We ran HSE on CuAu3S2 (I4_1/amd) and found that its computed minimum direct band gap is 1.156 eV and its directional harmonic mean hole mass ⟨1/m_h*⟩⁻¹ is 0.220 m0. When Cl (C2/m) is calculated with DD-PBE0, the computed minimum direct band gap is 4.614 eV. We ran rVV10 on C16H10ZnN4S4 (C2) (+1% (010) biaxial strain) and found that its computed minimum direct band gap is 2.674 eV. We ran HSE06@PBE on Rb2AgLaCl6 (Fm-3m) and found that its computed minimum direct band gap is 5.568 eV. When LuOBiS2 (P4/nmm) is calculated with rev-vdW-DF2, the computed minimum direct band gap is 0.770 eV. When C7H5Br2NO2 (P-1) (under uniaxial strain of +3% in the [001] direction, other dimensions fixed) is calculated with DFT-LDA, the computed minimum direct band gap is 2.717 eV. When C3H3BrN2S3 (P2_1/m) is calculated with r2SCAN+D3(BJ), the computed minimum direct band gap is 1.752 eV. We ran GGA-PBEsol on ordered Mg0.6Hg0.4Se0.2Te0.8 (R3m) (under biaxial strain of +2% in the (0001) plane, other dimensions fixed) and found that its computed minimum direct band gap is 0.305 eV. When C6H18Cl4P2Si (P2_1/c) (under 2 GPa pressure) is calculated with TASK, the computed minimum direct band gap is 5.882 eV. We ran HSE on In2Al3P5 (R3m) and found that its computed minimum direct band gap is 2.618 eV. We ran HSE on Sr4GeSeBr2 (P2/m) and found that its computed minimum direct band gap is 0.487 eV and its median energy of optical excitations is 3.436 eV. When InAlMgSiO6 (R3) is calculated with GGA-PBEsol, the computed minimum direct band gap is 3.651 eV. When Ti2ZnSrN4 (P4mm) is calculated with HSE, the computed minimum direct band gap is 1.375 eV. When ordered AlSb0.5P0.5 (I-42d) is calculated with TPSS, the computed minimum direct band gap is 0.850 eV. When BiNS2F6 (Cmmm) (under +0.75% shear between [100] and [010]) is calculated with evGW0@r2SCAN, the computed minimum direct band gap is 5.609 eV. We ran PBEsol+D3(BJ) on Sb2S7 (P-1) (-1% biaxial strain in the (001) plane) and found that its computed minimum direct band gap is 1.043 eV. We ran HSE on ordered Hg0.6Zn0.4Se (Cm) (under uniaxial strain of +3% in the [100] direction, other dimensions fixed) and found that its computed minimum direct band gap is 0.499 eV. When BePb2STe2 (I4/mmm) (under 4.5 GPa pressure) is calculated with HSE, the computed minimum direct band gap is 1.706 eV. We ran WC on SnPb5Se6 (C2/m) (remark: doubtful: the gap is so narrow that the bands may be crossed or inverted) and found that its computed minimum direct band gap is 0.103 eV. When ordered Ga0.2In0.8As0.2P0.8 (R3m) is calculated with r²SCAN, the computed minimum direct band gap is 0.834 eV. When GaCaAsO (P6_3mc) is calculated with r²SCAN, the computed minimum direct band gap is 2.203 eV. When Ag2O3 (Fdd2) is calculated with evGW@r2SCAN, the computed minimum direct band gap is 1.666 eV. When Ag3Sc3Te2Se4 (C2/m) (under +3.38% shear between [001] and [010]) is calculated with HSEsol, the computed minimum direct band gap is 1.756 eV. When GeH2Br2 (C2/m) is calculated with HSE, the computed minimum direct band gap is 3.477 eV. We ran HSE06+D3(BJ) on C6H6N4O2 (P-1) (-1% (100) biaxial strain) and found that its computed minimum direct band gap is 3.997 eV. When PbPdHf (F-43m) is calculated with GGA-PBEsol, the computed minimum direct band gap is 1.258 eV. When BiScCa2O6 (Fm-3m) (at the lattice parameters of Sr2ScBiO6) is calculated with TM, the computed minimum direct band gap is 2.277 eV. In the lab, ZrBaO3 (cubic perovskite, Pm-3m) shows a smallest direct gap of 4.89 eV (UV-visible transmittance). When ZrBaO3 (I4/mcm) is calculated with GGA-PBEsol, the computed minimum direct band gap is 3.268 eV. We ran r²SCAN on Bi3SbO2S4 (Cm) (under 6 GPa pressure) and found that its computed minimum direct band gap is 1.306 eV. We ran B3LYP on Ag3KRb2Sb2 (R-3m) (+2% (10-10) biaxial strain) and found that its computed minimum direct band gap is 2.418 eV. When ordered Hf0.75Zr0.25Se2 (R-3m) is calculated with HSE06+D3(BJ), the computed minimum direct band gap is 0.988 eV and the median energy of optical excitations is 4.295 eV. When GaAlPAs (Pmm2) (-3% biaxial strain in the (001) plane, other dimensions held) is calculated with sX-LDA, the computed minimum direct band gap is 1.767 eV.